DFT results

With DFT (PBEsol), we obtain for Ba3Ag2 (R-3) (+1% uniaxial strain along [11-20]) a near-Fermi-level density of states (DOS, window half-width ≈ 0.4 eV) of 0.909 states/eV per atom, a strain-induced change in total energy of 0.181 meV per atom and a uniaxial stress σ (positive in tension) of 0.190 GPa.
With r2SCAN+SOC, we obtain for Sn5Si7 (No. 8) (+2% biaxial strain parallel to (001)) a near-Fermi-level density of states (DOS, window half-width ≈ 0.4 eV) of 0.057 states/eV per atom.
With DFT (PBEsol), we obtain for TaNb3N4 (Fmm2) a near-Fermi-level density of states (DOS, window half-width ≈ 0.4 eV) of 0.111 states/eV per atom.
Calculations on ZrVO4 (No. 26) (lattice fixed to that of TiVO4) with r2SCAN meta-GGA yield a near-Fermi-level density of states (DOS, window half-width ≈ 0.4 eV) of 0.123 states/eV per atom, a spin polarisation of the electronic states near the Fermi level of 99.43 % and a maximum site-projected spin moment of 0.762 μ_B.
Calculations on Sc3B5N8 (No. 156) with DFT-LDA yield a near-Fermi-level density of states (DOS, window half-width ≈ 0.4 eV) of 0.279 states/eV per atom.
Calculations on Ta2Al3C4 (No. 194) with DFT (PBEsol) yield a near-Fermi-level density of states (DOS, window half-width ≈ 0.4 eV) of 0.141 states/eV per atom.
Calculations on Co3NiSi8 (No. 65) (+3% uniaxial strain parallel to [100]) with revPBE yield a near-Fermi-level density of states (DOS, window half-width ≈ 0.4 eV) of 0.278 states/eV per atom.
With DFT (PBEsol), we obtain for nickel chromite (No. 227) (-2.25% uniaxial deformation along [001], cell otherwise fixed) a near-Fermi-level density of states (DOS, window half-width ≈ 0.4 eV) of 0.507 states/eV per atom, a spin polarisation of the electronic states near the Fermi level of 95.97 %, a maximum site-projected spin moment of 2.218 μ_B, a strain-induced change in total energy of 3.980 meV per atom and a uniaxial stress σ (positive in tension) of -5.423 GPa. Measurements on unstrained NiCr2O4 (Fddd) find an ordered moment of 1.83 μB (for Ni, 2 K, neutron powder diffraction).
Calculations on NaCl-type zinc telluride with DFT (PBEsol) yield a near-Fermi-level density of states (DOS, window half-width ≈ 0.4 eV) of 0.419 states/eV per atom, a VRH shear modulus G of 23.02 GPa, a Young's modulus (Voigt–Reuss–Hill average) of 61.74 GPa, a relative energy vs. the wurtzite polymorph of 233.7 meV per atom, a ν_VRH of 0.341 and an aggregate compressional wave velocity V_P of 3.673 km s⁻¹. When ZnTe (F-43m) is measured, the shear modulus is 23 GPa (polycrystal, 298 K), the Young's modulus is 60 GPa (polycrystal, 298 K), the Poisson's ratio is 0.3 (isotropic average of measured elastic constants) and the longitudinal speed of sound is 3.8 km/s (298 K).
With DFT (PBEsol), we obtain for TaWTi6C8 (No. 10) a near-Fermi-level density of states (DOS, window half-width ≈ 0.4 eV) of 0.264 states/eV per atom.
With PBE+D3(BJ), we obtain for La3Sn4 (No. 63) a near-Fermi-level density of states (DOS, window half-width ≈ 0.4 eV) of 0.495 states/eV per atom.
With DFT-LDA, we obtain for Ta5WC6 (No. 12) a near-Fermi-level density of states (DOS, window half-width ≈ 0.4 eV) of 0.345 states/eV per atom.
Calculations on NbTi3O8 (No. 10) with DFT (PBEsol) (remark: doubtful) yield a near-Fermi-level density of states (DOS, window half-width ≈ 0.4 eV) of 0.319 states/eV per atom.
With GFN1-xTB (tight binding), we obtain for NbW2MoSe8 (No. 156) (-1.2% biaxial strain parallel to (0001)) a near-Fermi-level density of states (DOS, window half-width ≈ 0.4 eV) of 0.306 states/eV per atom, a strain-induced change in total energy of 2.826 meV per atom and a direction-averaged in-plane stress σ_ip (positive for tension) of -2.055 GPa.
Calculations on NbWRu2O8 (No. 10) (+1.6% equibiaxial strain in (100), other strain components zero) with DFT (PBE) yield a near-Fermi-level density of states (DOS, window half-width ≈ 0.4 eV) of 0.610 states/eV per atom and a direction-averaged in-plane stress σ_ip (positive for tension) of 6.972 GPa.
With AM05, we obtain for Ta3HfC2 (No. 194) (lattice fixed to that of Ta3AlC2) a near-Fermi-level density of states (DOS, window half-width ≈ 0.4 eV) of 0.547 states/eV per atom.
Calculations on Ru5Rh (No. 164) with DFT (PBEsol) yield a near-Fermi-level density of states (DOS, window half-width ≈ 0.4 eV) of 0.931 states/eV per atom.
With revPBE, we obtain for Cu2SSe (No. 156) (-2% biaxial strain parallel to (100)) a near-Fermi-level density of states (DOS, window half-width ≈ 0.4 eV) of 0.345 states/eV per atom.
With DFT-LDA, we obtain for Ti6TaVC4 (No. 8) (external pressure of 3 GPa) a near-Fermi-level density of states (DOS, window half-width ≈ 0.4 eV) of 0.656 states/eV per atom.
Calculations on Mn2FePdNi12 (Pmmm) with DFT (PBEsol) yield a near-Fermi-level density of states (DOS, window half-width ≈ 0.4 eV) of 1.155 states/eV per atom, a spin polarisation of the electronic states near the Fermi level of -25.19 % and a maximum site-projected spin moment of 3.139 μ_B.
Calculations on Hf2NbTi5Si8 (No. 25) (-1.2% biaxial strain parallel to (010)) with r2SCAN meta-GGA yield a near-Fermi-level density of states (DOS, window half-width ≈ 0.4 eV) of 0.524 states/eV per atom, a strain-induced change in total energy of 2.481 meV per atom and a direction-averaged in-plane stress σ_ip (positive for tension) of -2.127 GPa.
With LAK, we obtain for tungsten dioxide (No. 14) a near-Fermi-level density of states (DOS, window half-width ≈ 0.4 eV) of 0.132 states/eV per atom.
Calculations on Ti3ZrNb2N6 (No. 156) with r2SCAN meta-GGA yield a near-Fermi-level density of states (DOS, window half-width ≈ 0.4 eV) of 0.410 states/eV per atom.
With DFT-LDA, we obtain for Sn2Mo2S3Te5 (Pm) (remark: doubtful) a near-Fermi-level density of states (DOS, window half-width ≈ 0.4 eV) of 0.347 states/eV per atom.
Calculations on Sr5Ge3H (No. 140) with DFT (PBE) (remark: doubtful) yield a near-Fermi-level density of states (DOS, window half-width ≈ 0.4 eV) of 0.478 states/eV per atom.
Calculations on tin (No. 63) with DFT (PBEsol) yield a near-Fermi-level density of states (DOS, window half-width ≈ 0.4 eV) of 0.092 states/eV per atom.
With r2SCAN+D3(BJ), we obtain for Au2ZnSiH8 (No. 156) (remark: doubtful) a near-Fermi-level density of states (DOS, window half-width ≈ 0.4 eV) of 0.131 states/eV per atom.
With optB88-vdW, we obtain for Pt2Mo2Se5Te3 (P3m1) a near-Fermi-level density of states (DOS, window half-width ≈ 0.4 eV) of 0.428 states/eV per atom.
Calculations on NiCo2Te4 (No. 227) with DFT (PBE) yield a near-Fermi-level density of states (DOS, window half-width ≈ 0.4 eV) of 0.420 states/eV per atom.
Calculations on Pt10Zn3Sn3 (Amm2) (+2.4% biaxial strain in the (100) plane) with rev-vdW-DF2 yield a near-Fermi-level density of states (DOS, window half-width ≈ 0.4 eV) of 0.316 states/eV per atom.
Calculations on Ta5NbN6 (No. 146) (external pressure of 3 GPa) with DFT (PBEsol) yield a near-Fermi-level density of states (DOS, window half-width ≈ 0.4 eV) of 0.252 states/eV per atom.
With r2SCAN meta-GGA, we obtain for Gd2EuO3 (No. 44) (+3% uniaxial strain parallel to [100]) (remark: doubtful: the cells may be in different spin or electronic states, so their differences needn't come from the stated change) a near-Fermi-level density of states (DOS, window half-width ≈ 0.4 eV) of 0.695 states/eV per atom and a maximum site-projected spin moment of 6.849 μ_B.